Q: What does GGA-PBE give for KTlI2 (#164)?
A: The bulk modulus is 12 GPa.

Task: estimate the PET-OMat-S (machine-learned potential) result for IrIn (#221) (+3% biaxial strain in the (001) plane).
Answer: volume 17.6 Å³ per atom

Q: What does r²SCAN give for TaW4Ti3 (#65)?
A: The computed band gap is 0.00 eV.

Q: What does GGA-PBE give for β-molybdenum digermanide (#139)?
A: The density of states within about 0.2 eV of the Fermi level is 0.253 states/eV per atom and the mean Fermi velocity is 3.872 10⁵ m/s.

Q: What does GGA-PBE give for post-perovskite calcium iridate (at 4 GPa) (remark: doubtful)?
A: The density of states within about 0.2 eV of the Fermi level is 0.562 states/eV per atom and the largest spin moment on one atom is 0.354 μB.

Q: What does MACE-MPA-0 (machine-learned potential) give for Ta3CrC2 (#194)?
A: The lowest optical phonon at the zone centre (negative if imaginary) is 36.02 cm⁻¹.

Experimentally, unstrained CuI (γ, zincblende, F-43m) has a band gap of 3.12 eV (0 K, direct).
Task: estimate the PBE0 result for gamma-CuI (F-43m) (-2.25% biaxial strain in the (111) plane).
Answer: computed smallest direct gap 2.914 eV

Task: estimate the GGA-PBE result for Ga2PAs (#160) (on the lattice of In2PAs).
Answer: mean distance to the nearest neighbour 2.596 Å and mean distance from the Ga site to its 4 nearest neighbours 2.630 Å

Task: estimate the GGA-PBEsol result for a 2D sheet of calcium diiodide (CaI2).
Answer: mean distance to the nearest neighbour 3.110 Å, height between the outermost atoms 3.527 Å, lattice constant a 4.438 Å and mean distance from the Ca site to its 6 nearest neighbours 3.110 Å

Task: estimate the HSE06@PBE result for MgAl2SnO6 (#155).
Answer: computed smallest direct gap 3.050 eV

Q: What does TASK give for CdSnO2 (#99) (at 1.5 GPa)?
A: The electron effective mass is 0.36 electron masses.

Measurements on PbS (Fm-3m) find a bulk modulus of 52.9 GPa.
Q: What does GGA-PBEsol give for galena (lead sulphide) (#225)?
A: The bulk modulus is 60 GPa.

Q: What does GGA-PBEsol give for LaScB2O6 (#148)?
A: The formation energy is -3.13 eV per atom.

In the lab, unstrained WO3 (P21/c) shows a density of 7.16 g/cm³ (crystalline, approximate).
Task: estimate the GGA-PBE result for tungstic oxide (WO3) (#63) (-2% uniaxial strain along [100]).
Answer: lattice constant a 5.408 Å, lattice constant b 5.604 Å, lattice constant c 7.515 Å, density 6.761 g/cm³, longest distance from O to its first shell of neighbours 1.907 Å and mean transverse strain 0.601 %

In experiments on TaN (hexagonal), the density is 14.36 g/cm³ (X-ray density).
Task: estimate the r²SCAN result for tantalum(III) nitride (TaN) (#186).
Answer: density 12.45 g/cm³, mean distance to the nearest neighbour 1.966 Å, lattice constant a 3.138 Å, lattice constant c 6.096 Å and mean distance from the Ta site to its 4 nearest neighbours 2.074 Å

Q: What does PET-OMat-S (machine-learned potential) give for V4P2O (#187) (at 10 GPa)?
A: The volume is 13.4 Å³ per atom.

Q: What does r²SCAN give for LaCd4 (#139) (+1.8% shear strain between [100] and [001])?
A: The mean distance to the nearest neighbour is 2.929 Å, the shortest distance from Cd to its first shell of neighbours is 2.735 Å and the longest distance from Cd to its first shell of neighbours is 3.239 Å.

Task: estimate the MACE-MPA-0+D3(BJ) (machine-learned potential) result for alpha-TiNBr (Pmmn) (-4.5% uniaxial strain along [001]).
Answer: energy relative to the unstrained cell 5.752 meV/atom and uniaxial stress, positive in tension -2.564 GPa

Task: estimate the r²SCAN result for Co6ZnGeC2 (#123) (-1.6% biaxial strain in the (001) plane).
Answer: volume 9.9 Å³ per atom

Task: estimate the GGA-PBEsol result for HfGeZrTiO8 (#82) (+2.4% biaxial strain in the (001) plane).
Answer: electron effective mass 2.55 electron masses

Experimentally, unstrained WS2 (R3m) has a volume of 17.74 Å³/atom (diffraction).
Q: What does optB88-vdW give for rhombohedral tungsten(IV) sulfide (-1% biaxial strain in the (10-10) plane)?
A: The volume is 18.0 Å³ per atom.

Q: What does r²SCAN give for In2NiAg (#216)?
A: The computed band gap is 0.00 eV.

Q: What does GGA-PBE give for AuAsSn2O6 (#25)?
A: The mean distance to the nearest neighbour is 1.980 Å and the mean distance from the As site to its 4 nearest neighbours is 2.007 Å.

Task: estimate the r²SCAN result for HfZrTi2O8 (#12) (+1% biaxial strain in the (100) plane).
Answer: longest distance from Hf to its first shell of neighbours 2.092 Å and strain normal to the (100) plane -1.230 %

Q: What does GGA-PBEsol give for InGa2Al2N5 (Cm)?
A: The volume is 11.7 Å³ per atom.

Q: What does DFT-LDA give for Hf2NbMoN4 (#156)?
A: The volume is 10.7 Å³ per atom.

Task: estimate the GFN1-xTB (tight binding) result for B2NP (P3m1) (-1% uniaxial strain along [1-100]) (remark: without LO-TO splitting).
Answer: highest zone-center phonon 943 cm⁻¹

Q: What does HSE06@PBE give for BeGa2O4 (#11) (+1.2% biaxial strain in the (001) plane)?
A: The computed smallest direct gap is 4.433 eV.

Q: What does HSE03 give for manganese(IV) oxide (MnO2) (#58)?
A: The magnetic moment is 0.00 μB per atom.

When BAs (zincblende, F-43m) is measured, the band gap is 1.82 eV.
Task: estimate the GGA-PBE result for w-boron monoarsenide.
Answer: computed band gap 1.14 eV

Q: What does GGA-PBEsol give for K2Na3Br5 (I4/mmm) (on the lattice of K2Na3Cl5)?
A: The mean distance to the nearest neighbour is 2.830 Å and the mean distance from the Br site to its 6 nearest neighbours is 2.954 Å.

Q: What does r²SCAN give for hafnium titanate (HfTiO4) (#47) (-1% biaxial strain in the (001) plane)?
A: The mean in-plane stress, positive in tension is -6.455 GPa.